{"formula": "Mg2TeSe", "sg": "P-4m2", "xc": "HSE06", "theoretical least direct gap [eV]": 2.82}
{"formula": "MgCdGe2P4", "sg": "I-4", "xc": "HSE06", "theoretical least direct gap [eV]": 2.18, "theoretical band gap with spin-orbit coupling [eV]": 2.17}
{"formula": "iron orthotitanate (Fe2TiO4)", "sg": "C2/c", "xc": "r2SCAN+U", "theoretical least direct gap [eV]": 0.90, "lab value": "Fe2TiO4 (Fd-3m): band gap 2.12 eV"}
{"formula": "Cd2MnTe3", "sg": "I-4m2", "xc": "HSE06", "theoretical least direct gap [eV]": 2.09}
{"formula": "Rb3DyO3", "sg": "C2/m", "xc": "HSE06", "remark": "4f levels left out", "theoretical least direct gap [eV]": 3.46}
{"formula": "SrCa2Sb2", "sg": "P-3m1", "xc": "HSE06", "theoretical least direct gap [eV]": 2.42, "theoretical band gap with spin-orbit coupling [eV]": 1.65}
{"formula": "CuGe2P3", "sg": "Cc", "xc": "HSE06", "theoretical least direct gap [eV]": 1.09, "lab value": "CuGe2P3 (E1, F-43m): optical gap 0.9 eV (powder, 300 K, diffuse reflection)"}
{"formula": "BaPbMnS4", "sg": "Fdd2", "xc": "HSE06", "theoretical least direct gap [eV]": 1.97}
{"formula": "Cd4MnTe5", "sg": "I-4", "xc": "HSE06", "theoretical least direct gap [eV]": 1.93, "theoretical band gap with spin-orbit coupling [eV]": 1.71, "lab value": "Cd0.8Mn0.2Te (alloy, F-43m): band gap 1.9 eV (0 K, band-edge photoluminescence)"}
{"formula": "Ba2PI", "sg": "R-3m", "xc": "HSE06", "theoretical least direct gap [eV]": 1.98}
{"formula": "SrSiN2", "sg": "P21/c", "xc": "HSE06", "theoretical least direct gap [eV]": 4.22, "lab value": "optical gap 4.2 eV (roughly, at an unstated temperature)"}
{"formula": "In2Si2O7", "sg": "C2/m", "xc": "HSE06", "theoretical least direct gap [eV]": 4.82, "density [g/cm³]": 5.01, "energy above competing phases [meV/atom]": -12, "lab value": "density 5112 kg/m³"}
{"formula": "Na2BaTa2O7", "sg": "I4/mmm", "xc": "HSE06", "theoretical least direct gap [eV]": 3.92}
{"formula": "Ba3Y2Cu2PtO10", "sg": "C2/m", "xc": "HSE06", "theoretical least direct gap [eV]": 3.54, "density [g/cm³]": 6.90, "energy above competing phases [meV/atom]": -8}
{"formula": "InSbS4", "sg": "I-4", "xc": "HSE06", "theoretical least direct gap [eV]": 2.92}
{"formula": "Ca3GaAs3", "sg": "Pnma", "xc": "HSE06", "theoretical least direct gap [eV]": 1.02, "theoretical band gap with spin-orbit coupling [eV]": 0.94}